DFT results

r2SCAN+rVV10 predicts that simple cubic elemental antimony (remark: doubtful) has a DOS within ~0.2 eV of E_F of 0.469 states/eV per atom.
HSEsol predicts that Ni2GeO4F2 (space group Pnma) has a calculated electronic band gap of 2.1 eV.
r2SCAN gives PtNi3GeSi3 (space group Pm) a DOS within ~0.2 eV of E_F of 0.264 states/eV per atom.
PBE gives a 2D sheet of germanium(II) telluride (in-plane strain: +1.5%, biaxial) a calculated electronic band gap of 0.8 eV.
PBEsol gives GaInAsBi (space group Pmm2) a mass per unit volume of 6.521 g/cm3, an average distance from each atom to its closest neighbor of 2.612 Å, a lattice parameter along the a axis of 4.323 Å, a b-axis length of 4.400 Å, a c of 6.271 Å and a mean Bi-site bond distance (CN = 4) of 2.780 Å.
PBE0 predicts that Cs2CdF2Cl2 (space group P4/mmm) has a calculated electronic band gap of 5.5 eV.
PBE gives MgSnZn2O4 (space group P-42m) a formation energy of -1.5 eV per atom.
PBEsol gives rock-salt RbCl (space group Fm-3m) a ν (Hill average) of 0.286, a polycrystalline longitudinal sound velocity of 3.135 km/s, a transverse acoustic velocity v_T in polycrystalline form of 1.716 km/s and a θ_D^el of 174.3 K. As measured, it has a Poisson's ratio of 0.3 (polycrystal, 298 K), a longitudinal speed of sound of 3.07 km/s (rock salt, 300 K, Hill average of single-crystal elastic constants, ultrasonic pulse), a transverse speed of sound of 1.62 km/s (B1, polycrystal) and a Debye temperature of 165 K (calorimetric, limit T to 0 K).
CHGNet 0.3.0 (machine-learned potential) predicts that ordered In0.75Ga0.25N (space group P3m1) (biaxial ε_∥ = +3.6%, (10-10) plane) has a strain-induced change in total energy of 18.24 meV per atom and a ⟨σ_∥⟩ (tension positive) of 5.414 GPa.
PET-OMAD-S (machine-learned potential) gives SnGe4Si (space group C2) an isotropic shear modulus μ (Hill approximation) of 32.35 GPa, an E_Hill of 80.75 GPa, a ν (Hill average) of 0.248, an empirical Vickers hardness estimate of 4.885 GPa, a polycrystalline longitudinal sound velocity of 4.128 km/s and a transverse acoustic velocity v_T in polycrystalline form of 2.390 km/s.
PET-OMat-S (machine-learned potential) gives MgCo3O4 (magnesium cobalt oxide) (space group Amm2) (remark: not the ground state) a bulk modulus K of 114 GPa.
r2SCAN gives intermetallic W2CoPt (space group Pmm2) (external pressure of 2 GPa) a DOS within ~0.2 eV of E_F of 0.520 states/eV per atom and a mean carrier speed at the Fermi energy of 4.885 10⁵ m/s.
PBEsol+D3(BJ)-ATM gives ordered Zr0.5Ti0.5O2 (space group I-4m2) (biaxial ε_∥ = -1%, (001) plane) (remark: without LO-TO splitting) a highest Γ-point phonon frequency of 687 1/cm. When unstrained Zr0.5Ti0.5O2 (alloy, Pbcn) is measured, the highest zone-centre phonon is 799 cm⁻¹ (Raman spectroscopy).
GW (G0W0 from PBE) gives GaAl2Sb2As (space group P3m1) (+3% biaxial strain in the (10-10) plane) (remark: doubtful: the step to a band edge, which was taken from another method's bands, may not hold here) a calculated electronic band gap of 0.0 eV.
MACE-MPA-0+D3(BJ) (machine-learned potential) predicts that ordered InTe0.5Se0.5 (space group R3m) has an isotropic shear modulus μ (Hill approximation) of 11.76 GPa, an E_Hill of 30.44 GPa, a c11 of 51.26 GPa, a c12 of 18.42 GPa, a c13 of 12.08 GPa and a c33 of 38.25 GPa.
PBEsol predicts that ordered Sn0.4Si0.6C (space group R3m) has a hole eff. mass (directional harmonic avg.) of 0.473 m_e.
r2SCAN predicts that NbAl2 (space group I4/mmm) (at 9 GPa) has an average volume per atom of 15 A^3/atom.
PBE gives β′-ZnAg (space group Pm-3m) an average volume per atom of 16 A^3/atom. Experimentally, it has a volume of 15.72 Å³/atom (diffraction).
PBEsol gives Y2GeSiO7 (space group Pm) an electron band mass of 0.49 m_e.
optB88-vdW gives ordered MoS1.25Se0.75 (space group P3m1) ((0001) plane strained biaxially by +2.4%, remaining dimensions unchanged) a calculated minimum direct band gap of 0.988 eV.
PBE predicts that thortveitite-type cadmium diarsenate (space group C2/m) has a lattice parameter along the a axis of 7.114 Å, a b-axis length of 9.216 Å, a c of 4.951 Å, a mass per unit volume of 5.095 g/cm3, an average distance from each atom to its closest neighbor of 1.815 Å and a lattice angle β of the conventional cell of 102.2 degrees. As measured, it has a = 6.945, b = 9.037, c = 4.853 Å (X-ray diffraction, on the paper's own axes).
PBEsol gives ordered In0.5Ga0.5Se0.25Te0.75 (space group Fmm2) (biaxial ε_∥ = +1.2%, (001) plane) an average volume per atom of 28 A^3/atom.
PBEsol predicts that Sn5SeTe4 (space group R-3m) (-0.5% biaxial strain in the (0001) plane) has a strain-induced change in total energy of 0.353 meV per atom and a ⟨σ_∥⟩ (tension positive) of -0.365 GPa.
AM05 predicts that fluorite-type Al2Cu (space group Fm-3m) (starting from the I4/mmm structure) has an average volume per atom of 16 A^3/atom. When Al2Cu (I4/mcm) is measured, the volume is 14.96 Å³/atom (diffraction).
PBE predicts that AgAuCu2Sn4 (space group P3m1) (on the lattice of CoAuCu2Sn4) has a calculated electronic band gap of 0.0 eV.
PBEsol predicts that GdCr2Ge2 (space group I4/mmm) has an average volume per atom of 16 A^3/atom.
r2SCAN predicts that Mg3FeCoO6 (magnesium iron cobalt oxide) (space group R-3c) has a calculated k-mesh bandgap (can be wider than the actual bandgap, values under 0.1 eV given as 0) of 1.25 eV.
PBEsol predicts that ordered Ge0.5Si0.5O2 (space group P21/c) has an average volume per atom of 9 A^3/atom.
SCAN gives ordered Mg0.5Hg0.5Se5 (space group C2/m) a DOS within ~0.4 eV of E_F of 0.198 states/eV per atom.
PBE predicts that ordered Zr0.5Ti0.5Si2 (space group Amm2) has a longest Ti–neighbour distance in the first coordination sphere of 2.798 Å.
PBEsol gives tantalum monoarsenide (space group I41md) (in the MoAs lattice) an isotropic shear modulus μ (Hill approximation) of 112.1 GPa, an E_Hill of 293.9 GPa, a c11 of 401.3 GPa, a c12 of 239.0 GPa, a c13 of 193.7 GPa and a c33 of 313.2 GPa.
PBE gives hafnium(IV) oxide (space group Pca21) (+0.5% uniaxial deformation along [100]) a longest Hf–neighbour distance in the first coordination sphere of 2.280 Å and an avg. transverse strain ε_T of -0.106 %.